Calculated properties

Ti2Ta2Ru3Cu (space group R3m, rhombohedral) by r2SCAN+D3(BJ)-ATM => near-Fermi-level density of states (DOS, window half-width ≈ 0.2 eV) 0.541 states/eV per atom
Ba3LaO4 (space group I4/mmm, tetragonal), (1 0 0) surface plane, 10.7 Å thick film by HSE06 hybrid DFT => near-Fermi-level density of states (DOS, window half-width ≈ 0.2 eV) 0.354 states/eV per atom
Au3GeSb (space group P-1, triclinic), (0 1 0) surface plane, 12.4 Å thick film by vdW-DF2 => near-Fermi-level density of states (DOS, window half-width ≈ 0.2 eV) 0.393 states/eV per atom
Mg6In2N (space group Fm-3m), (111) surface, 15.3 Å film by HSE06 hybrid DFT => near-Fermi-level density of states (DOS, window half-width ≈ 0.2 eV) 0.366 states/eV per atom
Ni5Ga6 (space group Immm, orthorhombic), (0 0 1) surface plane, 5.9 Å thick film by HSE06 hybrid DFT => near-Fermi-level density of states (DOS, window half-width ≈ 0.2 eV) 0.369 states/eV per atom
LaAgSb2 (space group P4/nmm, tetragonal) by WC (remark: doubtful) => near-Fermi-level density of states (DOS, window half-width ≈ 0.2 eV) 0.241 states/eV per atom
TiCrAs (space group P-62m, hexagonal) by DFT (PBEsol) => near-Fermi-level density of states (DOS, window half-width ≈ 0.2 eV) 0.591 states/eV per atom
Mg2Pd3Zn4 (space group C2/m, monoclinic), (0 1 0) surface plane, 3.9 Å thick film by DFT (PBEsol) => near-Fermi-level density of states (DOS, window half-width ≈ 0.2 eV) 0.392 states/eV per atom
NiAl (space group P3m1, trigonal), (11-20) surface plane, 6.8 Å thick film by DFT-LDA => near-Fermi-level density of states (DOS, window half-width ≈ 0.2 eV) 0.673 states/eV per atom
CaAg4Zn2 (space group I4/mmm), (100) surface, 10.4 Å film by vdW-DF-cx (remark: doubtful) => near-Fermi-level density of states (DOS, window half-width ≈ 0.2 eV) 0.427 states/eV per atom
Pt2AgB (space group P21/m), (110) surface, 12.5 Å film by r2SCAN meta-GGA => near-Fermi-level density of states (DOS, window half-width ≈ 0.2 eV) 0.290 states/eV per atom
Sc2ZrIn (space group I-4m2, tetragonal), (1 0 0) surface plane, 6.5 Å thick film by DFT-LDA => near-Fermi-level density of states (DOS, window half-width ≈ 0.2 eV) 1.581 states/eV per atom
Mo3N2 (space group R-3m), (10-11) surface, 7.3 Å film by DFT (PBEsol) => near-Fermi-level density of states (DOS, window half-width ≈ 0.2 eV) 0.562 states/eV per atom
CaScCu2Ge2 (space group P-3m1, trigonal), (11-20) surface plane, 6.3 Å thick film by r2SCAN meta-GGA => near-Fermi-level density of states (DOS, window half-width ≈ 0.2 eV) 0.662 states/eV per atom
MoCrC (space group P3m1, trigonal), (11-20) surface plane, 4.4 Å thick film by TASK => near-Fermi-level density of states (DOS, window half-width ≈ 0.2 eV) 0.853 states/eV per atom
Co3PtCu3 (space group R3m, rhombohedral), (11-20) surface plane, 6.4 Å thick film by DFT (PBEsol) => near-Fermi-level density of states (DOS, window half-width ≈ 0.2 eV) 0.997 states/eV per atom, near-EF spin polarization -66.73 %, max. atomic spin moment ms 1.942 μ_B
SrPdSi (space group P213), (001) surface, 6.5 Å film by r2SCAN+rVV10 => near-Fermi-level density of states (DOS, window half-width ≈ 0.2 eV) 0.473 states/eV per atom
BaIrPdIn2 (space group P4/nmm) by vdW-DF2 => near-Fermi-level density of states (DOS, window half-width ≈ 0.2 eV) 0.546 states/eV per atom
BaIrGa2 (space group P63/mmc, hexagonal) by vdW-DF-cx => near-Fermi-level density of states (DOS, window half-width ≈ 0.2 eV) 0.773 states/eV per atom
Au5Ag (space group Cmmm, orthorhombic), (0 1 0) surface plane, 12.4 Å thick film by r2SCAN meta-GGA => near-Fermi-level density of states (DOS, window half-width ≈ 0.2 eV) 0.271 states/eV per atom
Sr4ZnIn3 (space group P4/mmm, tetragonal), (1 1 0) surface plane, 11.1 Å thick film by HSE06 hybrid DFT (remark: doubtful) => near-Fermi-level density of states (DOS, window half-width ≈ 0.2 eV) 0.442 states/eV per atom
HoTiGe (space group P4/nmm, tetragonal) by DFT (PBEsol) => near-Fermi-level density of states (DOS, window half-width ≈ 0.2 eV) 2.125 states/eV per atom, near-EF spin polarization -49.86 %, max. atomic spin moment ms 3.684 μ_B [experiment: ordered moment = 10 μB (for Ho, 2 K, neutron powder diffraction)]
ScCoTiSi2 (space group C2/m), (010) surface, 5.8 Å film by r2SCAN+rVV10 => near-Fermi-level density of states (DOS, window half-width ≈ 0.2 eV) 0.900 states/eV per atom
GdSi (space group Pnma), (010) surface, 3.8 Å film by r2SCAN meta-GGA => near-Fermi-level density of states (DOS, window half-width ≈ 0.2 eV) 0.518 states/eV per atom, near-EF spin polarization 29.90 %, max. atomic spin moment ms 7.121 μ_B
RhCu5 (space group R32, rhombohedral), (10-10) surface plane, 3.8 Å thick film by HSE06 hybrid DFT => near-Fermi-level density of states (DOS, window half-width ≈ 0.2 eV) 0.345 states/eV per atom
SrCu3Ge2 (space group C2/m, monoclinic), (1 1 0) surface plane, 3.9 Å thick film by r2SCAN+D3(BJ)-ATM => near-Fermi-level density of states (DOS, window half-width ≈ 0.2 eV) 0.515 states/eV per atom
Ta2NbAsP2, (010) film, about 15 Å thick ({10-10} on the underlying hexagonal axes), with Mo for the outermost Ta by r2SCAN meta-GGA => near-Fermi-level density of states (DOS, window half-width ≈ 0.2 eV) 0.460 states/eV per atom
Hf2S (space group P63/mmc, hexagonal), (11-20) surface plane, 6.7 Å thick film by BEEF-vdW => near-Fermi-level density of states (DOS, window half-width ≈ 0.2 eV) 0.741 states/eV per atom
Ti2RuCoSi2 (space group Pmn21, orthorhombic), (1 0 0) surface plane, 7.6 Å thick film by DFT (PBEsol) => near-Fermi-level density of states (DOS, window half-width ≈ 0.2 eV) 0.840 states/eV per atom
Hf4GaGeC2 (space group P-6m2), (11-20) surface, 8.2 Å film by BEEF-vdW => near-Fermi-level density of states (DOS, window half-width ≈ 0.2 eV) 0.620 states/eV per atom
VSCl (space group C2/m, monoclinic) by r2SCAN+D3(BJ) => near-Fermi-level density of states (DOS, window half-width ≈ 0.2 eV) 0.536 states/eV per atom
Nb2VMo (space group Fm-3m, cubic), (1 1 0) surface plane, 11.2 Å thick film by DFT (PBEsol) => near-Fermi-level density of states (DOS, window half-width ≈ 0.2 eV) 1.178 states/eV per atom